[HSE06 hybrid DFT] HgZn4S5 (I-4): computed widest gap near the Fermi level = 2.593 eV, computed gap between filled and empty levels = 2.593 eV
[DFT-LDA] MgMn2SnO6 (R3, No. 146), fluorine-for-oxygen substitution (site 1 of 2), 1 of 24 replaced: computed widest gap near the Fermi level = 0.414 eV, computed gap between filled and empty levels = 0.414 eV
[HSE06 hybrid DFT] Zn3Al2O6 (R3m, No. 160), neutral missing zinc atom (site 1 of 3), 44 atoms per supercell: computed widest gap near the Fermi level = 2.697 eV, computed gap between filled and empty levels = 0.586 eV, net spin moment of the cell = 2 μB, largest spin moment on one atom = 0.576 μB
[PBE0] MgCdZnO3 (P-4m2, No. 115): computed widest gap near the Fermi level = 2.967 eV, computed gap between filled and empty levels = 2.967 eV
[DD-r2SCANH+SOC] WMo2S6 (Cm): computed widest gap near the Fermi level = 1.341 eV, computed gap between filled and empty levels = 1.341 eV
[r2SCAN meta-GGA] rocksalt scandium nitride (Fm-3m, No. 225), cadmium-for-scandium substitution, 1 of 27 replaced: computed widest gap near the Fermi level = 0.569 eV, computed gap between filled and empty levels = 0.000 eV [experiment: undoped ScN (Fm-3m): band gap 0.9 eV]
[HSE06 hybrid DFT] orthorhombic Ga2Se3 (Imm2), neutral Ga vacancy, 45-atom cell: computed widest gap near the Fermi level = 1.141 eV, largest spin moment on one atom = 0.775 μB [experiment: undoped Ga2Se3 (phase not stated): band gap 2.0 eV]
[HSE06 hybrid DFT] In2AlF5 (C2/c, No. 15), thallium-for-indium substitution, 1 of 8 replaced (remark: doubtful: the cells may differ in a second way, such as a distortion that only some of them made, so their differences needn't come from the stated change): computed widest gap near the Fermi level = 2.938 eV, computed gap between filled and empty levels = 2.938 eV
[HSE03] K2CrOF5 (C2/c, No. 15): computed widest gap near the Fermi level = 3.644 eV, computed gap between filled and empty levels = 3.644 eV, largest spin moment on one atom = 1.035 μB
[DD-r2SCANH] barium metavanadate (BaV2O6) (C222, No. 21), germanium-for-vanadium substitution (site 1 of 2), 1 of 6 replaced (remark: doubtful): computed widest gap near the Fermi level = 3.322 eV
[DD-RSH-CAM] MoSeTe (P63mc), neutral Te vacancy, 24-atom cell: computed widest gap near the Fermi level = 0.615 eV, computed gap between filled and empty levels = 0.615 eV
[HISS] ordered Cu2ZnSnTe0.5S2.5Se (P1, No. 1), dopant pair: middle: computed widest gap near the Fermi level = 1.483 eV, computed gap between filled and empty levels = 1.483 eV
[HSE06 hybrid DFT] Y2ScAlO6 (C2/m, No. 12), phosphorus-for-oxygen substitution (3-fold site), 1 of 36 replaced: computed widest gap near the Fermi level = 2.381 eV, computed gap between filled and empty levels = 1.760 eV, net spin moment of the cell = 1 μB, largest spin moment on one atom = 0.397 μB
[r2SCAN meta-GGA] Ga7Te10 (R32, No. 155), platinum-for-tellurium substitution (site 3 of 5), 1 of 20 replaced: computed widest gap near the Fermi level = 0.969 eV, computed gap between filled and empty levels = 0.969 eV
[HSE06 hybrid DFT] In2ZrF6 (C2/m, No. 12), chlorine-for-fluorine substitution (site 1 of 2), 1 of 18 replaced: computed widest gap near the Fermi level = 3.950 eV, computed gap between filled and empty levels = 3.950 eV
[GW (G0W0 from r2SCAN)] stannite Cu2CdSiTe4, zinc-for-cadmium substitution, 1 of 4 replaced: computed widest gap near the Fermi level = 0.806 eV, computed gap between filled and empty levels = 0.806 eV
[r2SCAN+D3(BJ)] Ag2SiS3 (P21/c): computed widest gap near the Fermi level = 1.851 eV, computed gap between filled and empty levels = 1.851 eV
[HSE06 hybrid DFT] YSc4CuS8 (R3m, No. 160), arsenic-for-sulfur substitution (next to 1 Cu and 3 Sc), 1 of 16 replaced: computed widest gap near the Fermi level = 1.339 eV, computed gap between filled and empty levels = 0.000 eV
[HSE06 hybrid DFT] Ni6V6O19Cl2 (P1, No. 1), dopant pair: middle (remark: doubtful): computed widest gap near the Fermi level = 2.376 eV, computed gap between filled and empty levels = 2.376 eV, net spin moment of the cell = 12 μB, largest spin moment on one atom = 1.744 μB
[HSE06 hybrid DFT] RaSr2F6 (I4/mmm, No. 139), neutral missing radium atom, 36 atoms per supercell: computed widest gap near the Fermi level = 7.418 eV, computed gap between filled and empty levels = 0.027 eV, net spin moment of the cell = 2 μB, largest spin moment on one atom = 0.206 μB
[HSE06 hybrid DFT] ordered In0.75Ga0.25As (Pm, No. 6): computed widest gap near the Fermi level = 0.416 eV, computed gap between filled and empty levels = 0.416 eV [experiment: In0.75Ga0.25As (alloy, F-43m): band gap 0.57 eV (13 K, photoluminescence)]
[HSE06 hybrid DFT] LiNiF3 (R-3, No. 148), neutral nickel-on-lithium antisite defect, 40 atoms per supercell: computed widest gap near the Fermi level = 1.699 eV, computed gap between filled and empty levels = 0.527 eV, net spin moment of the cell = 1 μB, largest spin moment on one atom = 1.778 μB
[N12-SX] MgIn2SnO6 (R3, No. 146), neutral magnesium-on-tin antisite defect, 40 atoms per supercell: computed widest gap near the Fermi level = 2.905 eV, computed gap between filled and empty levels = 0.571 eV, net spin moment of the cell = 2 μB, largest spin moment on one atom = 0.419 μB
[r2SCAN meta-GGA] RbLiZnO2 (C2/m, No. 12): computed widest gap near the Fermi level = 2.821 eV, computed gap between filled and empty levels = 2.821 eV